Calculated properties

Formula, Space group, System, Functional, Remark, Work function [eV], lab value
HfSeTe, "P3m1, trigonal", "two-dimensional crystal, 2 layers", PBE+D3(BJ), doubtful, 4.8, -
GaB3N3As, Cm, "sheet, 2 layers", PBE+D3(BJ), doubtful, 2.9, -
PtCuSn2 (11-20), "P-3m1, trigonal", 4.1 Å film, GGA-PBE, -, 4.1, -
PbSnSe3, R3m, "sheet, 1 layer", vdW-DF-cx, doubtful, 5.9, -
umangite (Cu3Se2), -, "(100) facet, 6.2 Å film", vdW-DF2, -, 5.5, -
LiZn (110), "Pm-3m, cubic", 6.4 Å film, GGA-PBEsol, -, 3.7, -
cobalt monoboride (CoB), "Pnma, orthorhombic", "(001) facet, 7.8 Å film", GGA-PBE, -, 5.1, -
TiCoSi (001), "Pnma, orthorhombic", 3.4 Å film, GGA-PBE, -, 3.9, -
WGeSi (001), "Cmcm, orthorhombic", 11.5 Å film, GGA-PBEsol, -, 4.4, -
LaAlTe3 (100), "I-4m2, tetragonal", 6.6 Å film, GGA-PBEsol, doubtful, 4.0, -
Ta2NbGe6 (001), "C222, orthorhombic", 13.5 Å film, GGA-PBEsol, -, 4.4, -
CoNiCuAl3 (010), "Amm2, orthorhombic", 6.1 Å film, GGA-PBEsol, -, 4.7, -
InPN2, P3m1, "sheet, 2 layers", LDA, doubtful, 4.5, -
L12 Fe3Pt (111), "Pm-3m, cubic", 6.4 Å film, GGA-PBEsol, -, 5.0, -
FeNiB2, Amm2, "(010) surface, 7.1 Å film", RPBE, -, 4.3, -
NbP, I41md, "(110) surface, 5.9 Å film", GGA-PBEsol, -, 3.9, -
AuCdSn2, -, "thin film exposing the (10-10) face, about 12 Å thick (on the ordered crystal's own axes), with Ge for the outermost Sn", PW91, -, 4.3, -
LuOs2Si2 (100), "I4/mmm, tetragonal", 6.2 Å film, GGA-PBE, -, 4.2, -
Cu, Fm-3m, "(001) surface, 7.3 Å film", r²SCAN, -, 4.5, "work function 4.59 eV (fcc, single crystal, (001) face)"
B20 nickel monosilicide (001), "P2_13, cubic", 8.9 Å film, LDA, -, 5.0, NiSi (Pnma): work function 4.84 eV (approximate value)
Ti2Mo3 (100), "C2/m, monoclinic", 12.7 Å film, GGA-PBEsol, -, 3.5, -
InAlSTe2, -, "iodine dopant on a tellurium site (I_Te) (6-fold site) in a sheet, 25% I", r²SCAN, doubtful, 5.1, -
RuIr (11-20), "R-3m, rhombohedral", 8.1 Å film, GGA-PBEsol, -, 4.7, -
iridium monosilicide (IrSi), "P2_13, cubic", "(001) facet, 7.1 Å film", LDA, -, 4.9, IrSi (Pnma): work function 5.08 eV (photoemission in UHV)